According to HSE06, Ag₂ZnSnS₂Te₂ (Fmm2, orthorhombic) has an atomic volume of 27.5 Å³/atom.
At the PBEsol level, In₅AlP₄As₂ (P3m1, trigonal) shows an atomic volume of 25.4 Å³/atom.
At the HSE06 level, tellurium (P3₁21, trigonal) (+1% uniaxial deformation along [0001], cell otherwise fixed) shows a mean nearest-neighbor separation of 2.797 Å, a shortest Te–neighbor distance in the first coordination shell of 2.797 Å and a first-shell Te bond distance (max.) of 2.797 Å.
According to r2SCAN, Sr2Al3 (Fdd2) has an electrical resistivity at 300 K of 142.9 uOhm cm.
At the MS-B86bl level, ZrTiAg (I4mm, tetragonal) shows an atomic volume of 19.2 Å³/atom.
At the HSE06 level, Sc₃ZrN₄ (Cmmm, orthorhombic) (lattice parameters set to Sc₃TiN₄ values) shows a theoretical band gap of 0.00 eV.
At the r2SCAN level, aluminium arsenate (I4̄, tetragonal) (lattice parameters set to AlPO₄ values) shows a Hill-averaged shear modulus GH of 18.19 GPa, a Young's modulus (Voigt–Reuss–Hill average) of 45.36 GPa, an elastic constant C11 of 64.27 GPa, an elastic constant C12 of -5.01 GPa and an elastic constant C13 of 26.15 GPa.
At the HSE06 level, Ag₂Ni₂AsP (P4mm, tetragonal) shows a N(E) within ~0.2 eV of EF of 0.527 states/eV per atom.
At the r2SCAN level, VIrPd (P63/mmc) shows a theoretical band gap of 0.00 eV.
At the r2SCAN level, ZrTiNi₆ (Cmmm, orthorhombic) shows a unit cell dimension a of 5.140 Å, a unit-cell parameter b of 7.343 Å, a c-axis lattice parameter of 5.164 Å, a mass density of 8.371 g/cm3 and a mean nearest-neighbor separation of 2.520 Å.
According to WC, Ca₂AuNi₂ (Immm, orthorhombic) has a theoretical band gap of 0.00 eV.
According to PBEsol+DMFT, Zr₂VC₂N (P3̄m1, trigonal) has a max. long-lived d moment (PM state) of 0.126 Bohr magnetons, a maximum equal-time d-shell moment of 1.759 Bohr magnetons and a quasiparticle mass renormalization of 1.155.
At the SevenNet-0 (machine-learned potential) level, LaPd₂Pt₂Ag (Imm2, orthorhombic) (remark: without LO-TO splitting) shows a maximum zone-center phonon frequency (no LO-TO splitting) of 237 cm^-1.
According to r2SCAN+rVV10, Co₂Pt₃Cu (P4/mmm, tetragonal) has an atomic volume of 13.2 Å³/atom.
According to rMS-RPBEl, clausthalite (lead(II) selenide) has an atomic volume of 29.8 Å³/atom. When it is measured, the volume is 28.67 Å³/atom (298 K, diffraction).
According to PBEsol, Li2TiO3 (Cmmm) has an atomic volume of 9.1 Å³/atom. When Li2TiO3 (C2/c) is measured, the volume is 8.86 Å³/atom (diffraction).